Calculated properties

With vdW-DF-C09, we obtain for Sn substituting for Ga in GaAlO3 in R32 (1 in 8) a theoretical largest energy gap near the Fermi level of 3.237 eV and a theoretical ε(lowest unoccupied) − ε(highest occupied) of 0.000 eV. Experiment gives GaAlO3 (alloy, R-3c) a band gap of 6.45 eV (film, XPS energy-loss onset).
Calculations on a neutral S-on-Te antisite in a sheet of WSTe (36-atom cell) with r2SCAN (remark: doubtful) yield an IP of 4.45 eV.
With PBE+D3(BJ), we obtain for a two-dimensional crystal of InGaSeTe in Cm (1L) a m$_{e}$* of 0.19 m0.
Calculations on a (010)-oriented CaHfSi$_{2}$ surface in Amm2 (thickness t = 8.0 Å) with PBEsol yield a Fermi-level density of states of 0.653 states/eV per atom.
With LDA, we obtain for the (10-10) surface of PtCuSn2 in P-3m1 (14.2 Å film) a WF of 4.60 eV.
With r2SCAN, we obtain for indium at the cadmium position in CdO in Fm$\bar{3}$m (12.5% In doping) an a-axis lattice constant of 4.740 Å, a mean dopant-site bond length (CN = 6) of 2.264 Å and a change in cell volume per atom of 0.979 %.
With PBE, we obtain for PtAl$_{7}$ in Fmmm a DOS near E$_{F}$ (about ±0.4 eV) of 0.326 states/eV per atom.
With PBE, we obtain for MgCd$_{5}$ in P$\bar{6}$2m a DOS near E$_{F}$ (about ±0.4 eV) of 0.272 states/eV per atom.
With PBE, we obtain for CdCO3 in Pnma (remark: doubtful) a reciprocal of the direction-averaged inverse hole effective mass of 3.320 m0.
With SevenNet-l3i5 (machine-learned potential), we obtain for a neutral nitrogen vacancy defect in Ca$_{2}$ZnN$_{2}$ in I4/mmm (pure-element reservoirs, 25-atom supercell) a formation energy E$_{f}$ of 1.10 eV.
With PBEsol, we obtain for Zn$_{4}$SnSiO$_{8}$ in F$\bar{4}$3m a VRH Poisson's ratio of 0.376, a longitudinal sound speed in the polycrystalline material of 6.314 km s⁻¹, a transverse sound velocity v$_{t}$ of the polycrystalline aggregate of 2.811 km s⁻¹ and a Debye temperature derived from elastic moduli of 429.5 K.
With HSE06, we obtain for a (11$\bar{2}$0)-oriented ordered ZnS$_{0.5}$Se$_{0.5}$ surface in R3m (thickness t = 5.9 Å) an IP of 6.53 eV.
With PBEsol, we obtain for SrHfSb6 in P4/mmm a ρ of 7.921 g/cm^3, an average nearest-neighbor distance of 3.184 Å, an a-axis lattice constant of 5.075 Å, a lattice constant c of 8.114 Å and an average bond length from Sb to its 8 closest atoms of 3.253 Å.
With PBEsol+D3, we obtain for a (101)-oriented ordered Ba$_{0.5}$Sr$_{0.5}$Cl$_{2}$ surface in P4/mmm (thickness t = 4.1 Å) a theoretical band gap E$_{g}$ of 5.49 eV.
Calculations on a (0001)-oriented Co$_{3}$Ru surface in P6$_{3}$/mmc (thickness t = 8.0 Å) with PBE (remark: doubtful: it includes the strain energy of another functional's geometry) yield a surface energy of 2.32 J/m2.
With SevenNet-0 (machine-learned potential), we obtain for Li$_{4}$TeSeO$_{8}$ in Amm2 a V/N of 12.0 A^3/atom.
With LDA, we obtain for a neutral H interstitial in WMo2C3 in P-6m2 (24-atom cell) a DOS near E$_{F}$ (about ±0.4 eV) of 0.175 states/eV per atom.
Calculations on silicon at the germanium position (site 1 of 2) in LiGe in I4$_{1}$/amd (8.33% Si doping) with PBEsol yield an a-axis lattice constant of 4.004 Å, a lattice constant c of 22.86 Å, a mean dopant-site bond length (CN = 12) of 2.756 Å and a change in cell volume per atom of -0.628 %.
Calculations on a (0001)-oriented hexagonal GeO$_{2}$ surface (thickness t = 7.7 Å) with HSE06 yield a theoretical lowest direct bandgap of 4.267 eV. Experimentally, bulk GeO2 (hexagonal, quartz type, P3121) has a band gap of 6.6 eV.
With RPBE, we obtain for the (11-20) surface of Zn5S3Se2 in R3m (3.9 Å film) (remark: doubtful: it includes the strain energy of another functional's geometry) a surface energy of 0.23 J/m2.
With PET-MAD-S 1.6 (machine-learned potential), we obtain for VNbSe$_{5}$ in P2/m a maximum zone-centre vibrational frequency of the computational cell of 353.7 cm^-1.
Calculations on AlIn$_{2}$GaO$_{6}$ in R3 with PBE yield an ε$_{∞}$ (isotropic average) of 4.497 and a long-wavelength refractive index n$_{∞}$ averaged over polarisation directions of 2.121.
With LDA, we obtain for mercury at the gallium position (4-fold site) in K$_{2}$Ga$_{3}$ in I4/mmm (16.7% Hg doping) an a-axis lattice constant of 6.067 Å, a lattice constant c of 14.15 Å, a mean dopant-site bond length (CN = 4) of 2.802 Å and a change in cell volume per atom of 2.656 %.
Calculations on CeFeCoP$_{2}$ in I$\bar{4}$m2 with PET-OMat-S (machine-learned potential) (remark: without LO-TO splitting) yield a maximum zone-center phonon frequency (no LO-TO splitting) of 388 cm^-1.
With HSE06@PBE, we obtain for a (110)-oriented ordered RbCl$_{0.5}$I$_{0.5}$ surface in P4/mmm (thickness t = 8.8 Å) a theoretical lowest direct bandgap of 4.534 eV.
Calculations on the (11-20) surface of SnSiC2 in P63mc (6.7 Å film) with PBE0@PBE yield a theoretical band gap E$_{g}$ of 1.87 eV.
With PBE, we obtain for Ta$_{2}$Ga$_{3}$ in P4/m a V/N of 16.6 A^3/atom.
Calculations on TiCrH in Amm2 with PW91 yield a DOS near E$_{F}$ (about ±0.2 eV) of 0.800 states/eV per atom and an average electron speed at the Fermi level of 3.291 10⁵ m/s.
Calculations on a two-dimensional crystal of 4H(b)-TaSe$_{2}$ (1L) with rev-vdW-DF2 (remark: doubtful: differences from other cells or methods may come from unequal k-meshes, smearings or other settings) yield a cleavage energy of 0.48 J/m2.
With r2SCAN, we obtain for SnSi$_{2}$Ge$_{3}$C$_{6}$ in Cm a m$_{e}$* of 0.31 m0.
Calculations on BiBr$_{3}$ in C2/m with GLLB-SC yield a reciprocal of the direction-averaged inverse hole effective mass of 2.591 m0.
Calculations on a (0001)-oriented ilmenite-type ZnSnO$_{3}$ surface in R$\bar{3}$ (thickness t = 14.3 Å) with PBE+D3(BJ) yield an electron affinity of 5.39 eV.